DFT results

Q: What does DFT (PBEsol) give for PdNi3TiSc3 [C2/c, #15]?
A: The heat of formation is -0.52 eV atom⁻¹.

Q: What does DFT (r2SCAN) give for LiAlS2 [I-42d]?
A: The heat of formation is -1.49 eV atom⁻¹.

Task: estimate the hybrid DFT (HSE06) result for Rb2KCu3AsP [R3m].
Answer: heat of formation -0.37 eV atom⁻¹

Q: What does PET-OMat-S (machine-learned potential) give for 1T''-VTe2 (remark: doubtful: it includes the strain energy of another functional's geometry)?
A: The heat of formation is -0.33 eV atom⁻¹.

Task: estimate the MACE-MPA-0 (machine-learned potential) result for Au4W [I4/m, #87].
Answer: heat of formation 0.38 eV atom⁻¹

Q: What does BEEF-vdW give for PdSi3P2 [P1, #1]?
A: The heat of formation is -0.21 eV atom⁻¹.

Task: estimate the r²SCAN+SOC result for Au3AgSn3 [R-3].
Answer: heat of formation -0.06 eV atom⁻¹

Q: What does SevenNet-l3i5 (machine-learned potential) give for La4PAs3 [Cmmm]?
A: The heat of formation is -1.61 eV atom⁻¹.

Q: What does r²SCAN+D3(BJ)-ATM give for BiSc2O2 [I4/mmm, #139]?
A: The heat of formation is -2.82 eV atom⁻¹.

Task: estimate the DFT (r2SCAN) result for Al5Ga [P-6m2, #187].
Answer: heat of formation 0.06 eV atom⁻¹

Task: estimate the DFT (PBEsol) result for PbCdO3 [R-3, #148].
Answer: heat of formation -1.00 eV atom⁻¹

Task: estimate the DFT (LDA) result for NiPO4 [I41md, #109] (remark: doubtful: it includes the strain energy of another functional's geometry).
Answer: heat of formation -1.67 eV atom⁻¹

Task: estimate the PET-OMAD-S (machine-learned potential) result for Sc3MgS [Pm-3m, #221].
Answer: heat of formation -0.79 eV atom⁻¹

Task: estimate the DFT (r2SCAN) result for ordered Zr1.5Ti2.5CoAg3 [I4mm, #107].
Answer: heat of formation -0.05 eV atom⁻¹

Task: estimate the DFT (PBEsol) result for Pt4AgZn5 [P4/mmm].
Answer: heat of formation -0.47 eV atom⁻¹

Task: estimate the DFT (r2SCAN) result for Lu2O3 [R-3c, #167].
Answer: heat of formation -3.83 eV atom⁻¹
When Lu2O3 (Ia-3) is measured, the formation enthalpy is -1877 kJ/mol (powder, 298.15 K, assessed combustion calorimetry).

Q: What does DFT (LDA) give for Co3Si3Ge [Cm, #8] (remark: doubtful: it includes the strain energy of another functional's geometry)?
A: The heat of formation is -0.32 eV atom⁻¹.

Task: estimate the hybrid DFT (HSE06) result for HfIr5Al4 [P4/mmm] (remark: doubtful: it includes the strain energy of another functional's geometry).
Answer: heat of formation -1.17 eV atom⁻¹

Q: What does hybrid DFT (HSE06) give for Ba4Mg5Y [P4/mmm] (remark: doubtful: it includes the strain energy of another functional's geometry)?
A: The heat of formation is -0.06 eV atom⁻¹.

Task: estimate the hybrid DFT (HSE06) result for PdCsBr3 [C2/m, #12].
Answer: heat of formation -1.17 eV atom⁻¹

Task: estimate the MS-PBEl result for Au2La [Imma, #74] (remark: doubtful: it includes the strain energy of another functional's geometry).
Answer: heat of formation -0.88 eV atom⁻¹

Task: estimate the DFT (r2SCAN) result for VS2N3Cl2 [P-1, #2] (remark: doubtful: it includes the strain energy of another functional's geometry).
Answer: heat of formation -0.39 eV atom⁻¹

Q: What does DFT (r2SCAN) give for Ca3LaInSnGe4 [Pm]?
A: The heat of formation is -0.69 eV atom⁻¹.

Q: What does hybrid DFT (HSE06) give for MnPt2Cu6 [C2/m] (remark: not the ground state; doubtful: it includes the strain energy of another functional's geometry)?
A: The heat of formation is -0.22 eV atom⁻¹.

Task: estimate the DFT (r2SCAN) result for InZn2LaMg [F222, #22].
Answer: heat of formation -0.43 eV atom⁻¹

Task: estimate the PET-OMat-S (machine-learned potential) result for ZrTa2Ir2Ga2 [R-3m].
Answer: heat of formation -0.51 eV atom⁻¹

Task: estimate the hybrid DFT (HSE06) result for Hf3ZrC2N2 [R3m] (remark: doubtful: it includes the strain energy of another functional's geometry).
Answer: heat of formation -1.49 eV atom⁻¹

Task: estimate the SevenNet-0 (machine-learned potential) result for Sn6Ru4Ce [I-42m, #121].
Answer: heat of formation -0.37 eV atom⁻¹

Task: estimate the r²SCAN+SOC result for VIr3 [P63/mmc].
Answer: heat of formation -0.55 eV atom⁻¹

Q: What does DFT (PBEsol) give for ZnAuPtPd [I4/mmm, #139]?
A: The heat of formation is -0.32 eV atom⁻¹.

Task: estimate the rSCAN result for Zr2WCr3 [R-3m] (remark: doubtful: it includes the strain energy of another functional's geometry).
Answer: heat of formation 0.11 eV atom⁻¹

Task: estimate the PET-OMat-S+D3(BJ) (machine-learned potential) result for a freestanding sheet of Ga2In4Te3Se3 [Cm, #8] (1 layer).
Answer: heat of formation -0.30 eV atom⁻¹